Calculated properties

DFT-r2SCAN predicts that Ba₃Y₂H₁₂ (No. 127) has an atomic volume of 15.4 Å3/atom. DFT-r2SCAN predicts that Li₃Mg₂NbO₆ (No. 70) has an atomic volume of 9.2 Å3/atom. SCAN gives ordered In₀.₅Al₁.₅O₃ (No. 146) an atomic volume of 9.4 Å3/atom. r2SCAN+rVV10 predicts that Nb₁₄C₆NTe₇Se₇ (No. 143) has an atomic volume of 18.5 Å3/atom. DFT-r2SCAN predicts that In₂TaNbO₆ (No. 44) has an atomic volume of 14.9 Å3/atom. DFT-r2SCAN gives LiBaTeF (P4/nmm) an atomic volume of 24.8 Å3/atom. HSE06+D3 gives CuHg₂AlSe₄ (No. 82) an atomic volume of 24.2 Å3/atom. r2SCAN+rVV10 predicts that HfNb₃Se₂ (No. 12) has an atomic volume of 20.0 Å3/atom. r2SCAN+rVV10 gives LiMg3InO5 (Cm) an atomic volume of 9.8 Å3/atom. DFT-r2SCAN predicts that AgTi₃Se₆ (No. 162) has an atomic volume of 22.4 Å3/atom. DFT-r2SCAN predicts that WO₃ (No. 173) has an atomic volume of 14.9 Å3/atom. Experiment gives WO3 (P21/c) a volume of 13.22 Å³/atom (diffraction). DFT-r2SCAN predicts that Co₂NiGe₃ (No. 65) has an atomic volume of 13.6 Å3/atom. r2SCAN+rVV10 gives In₃GaSe₃ (No. 58) an atomic volume of 26.6 Å3/atom. DFT-r2SCAN predicts that CsRh16Al12As4 (P4/mmm) has an atomic volume of 17.0 Å3/atom. DFT-r2SCAN gives Sr₁₀La₂Cu₃O₆N₆ (No. 71) an atomic volume of 17.7 Å3/atom. DFT-r2SCAN gives UOTe (No. 129) an atomic volume of 20.7 Å3/atom. Experimentally, it has a volume of 20.12 Å³/atom (diffraction). DFT-r2SCAN gives WP₂O₇ (No. 122) an atomic volume of 12.7 Å3/atom. In the lab, WP2O7 (Pa-3) shows a volume of 12.56 Å³/atom (diffraction). DFT-r2SCAN predicts that Ta₂O₅ (No. 12) has an atomic volume of 13.8 Å3/atom. Experiment gives Ta2O5 (Pmmm) a volume of 12.73 Å³/atom (diffraction). r2SCAN+rVV10 gives Cd₃AsI₂Br (No. 6) an atomic volume of 35.8 Å3/atom. DFT-r2SCAN gives Mo₃O₂S₄ (No. 8) an atomic volume of 17.3 Å3/atom. DFT-r2SCAN gives Ba₂Zr₉C₆Bi₄ (No. 148) an atomic volume of 21.4 Å3/atom. DFT-r2SCAN predicts that Rb₂HfO₂(O₂) (No. 63) has an atomic volume of 17.6 Å3/atom. r2SCAN+U+rVV10 gives CuSi₂O₅ (No. 10) an atomic volume of 11.4 Å3/atom. r2SCAN+U gives MoTeO₆ (No. 14) an atomic volume of 12.2 Å3/atom.